Simulation summary

* SnGa₄Ba₄Se₁₂ [P4̄2₁c, no. 114]: PBE0 calculated E_g 3.09 eV [measured: band gap 2.16 eV (tetragonal)]
* magnetite (iron(II,III) oxide) [Fd3̄m, no. 227]: HSE06+D3 (remark: D3 may have made this false) calculated E_g 0.78 eV
* HgBaSe₂ [Pmc2₁, no. 26]: optB88-vdW calculated E_g 0.84 eV [measured: band gap 1.56 eV (optical diffuse reflectance spectroscopy)]
* Nb₂K₄S₁₁ [Pca2₁, no. 29]: AM05 calculated E_g 1.42 eV
* chalcopyrite FeAgSe₂ [I4̄2d, no. 122]: vdW-DF3-opt2 calculated E_g 0.00 eV [measured: band gap 0.23 eV (chalcopyrite)]
* ScSI [Pmmn]: r2SCANh calculated E_g 2.76 eV
* β-SrCN2 [R-3m], on the r2SCAN structure: G₀W₀@r2SCAN calculated E_g 5.52 eV
* In₂BaO₄ [P2₁/c, no. 14]: r2SCAN0 calculated E_g 3.92 eV [measured: band gap 2.8 eV (monoclinic, powder, diffuse reflectance)]
* monoclinic nickel diphosphide [C2/c, no. 15], on the r2SCAN structure: DD-RSH-CAM calculated E_g 0.90 eV [measured: band gap 0.5 eV (monoclinic, polycrystal, thermal gap, extrapolated to 0 K, resistivity versus temperature)]
* titanite (calcium titanium silicate) [C2/c, no. 15]: r2SCAN+rVV10 calculated E_g 3.50 eV
* orthoferrite SmFeO₃, on the r2SCAN+U structure: CAM-B3LYP (remark: 4f levels left out) calculated E_g 6.71 eV [measured: optical gap 2.06 eV]
* Tl₂TeBr₆ [P4/mnc, no. 128], on the r2SCAN+rVV10 structure: G₀W₀@PBE calculated E_g 3.12 eV [measured: optical gap 2.06 eV (optical)]
* beta-SnAg₈Se₆, on the r2SCAN structure: HSE06 (remark: it relaxed far from the starting structure) calculated E_g 0.82 eV [measured: band gap 0.83 eV (optical absorption edge)]
* B3 aluminum arsenide, on the r2SCAN structure: B3LYP calculated E_g 2.75 eV [measured: band gap 2.2 eV (0 K)]
* ilmenite sodium bismuthate, on the r2SCAN structure: HISS calculated E_g 3.25 eV [measured: band gap 2.6 eV]
* LiLuF4 [I41/a]: HSEsol calculated E_g 10.01 eV [measured: band gap 10.4 eV (scheelite, single crystal)]
* Ag₂KSbS₄ [I4̄2m, no. 121]: HSE06 calculated E_g 1.71 eV
* monoclinic silver orthovanadate, on the r2SCAN structure: DD-r2SCANH with spin-orbit coupling calculated E_g 2.42 eV
* Sn₃MgCs₂Se₈ [P2₁2₁2₁, no. 19], on the r2SCAN+rVV10 structure: r2SCAN0 calculated E_g 3.03 eV [measured: band gap 1.92 eV (orthorhombic)]
* chalcopyrite ZnGeAs2 [I-42d], on the r2SCAN structure: r2SCANh calculated E_g 1.08 eV [measured: band gap 1.16 eV (thermal gap, extrapolated to 0 K, conductivity)]
* beta-iron disilicide: r2SCANh calculated E_g 1.55 eV [measured: band gap 0.85 eV (β, direct, approximate)]
* NbCuK₂S₄ [Fddd, no. 70], on the r2SCAN+rVV10 structure: G₀W₀@r2SCAN calculated E_g 3.25 eV
* gamma-silver tungstate [Fd3̄m, no. 227], on the r2SCAN structure: LC-ωPBE calculated E_g 8.75 eV [measured: band gap 3.21 eV (powder, diffuse reflectance)]
* omeiite (OsAs₂), on the r2SCAN structure: DD-RSH-CAM with spin-orbit coupling calculated E_g 1.09 eV [measured: optical gap 0.9 eV (298 K, diffuse reflectance)]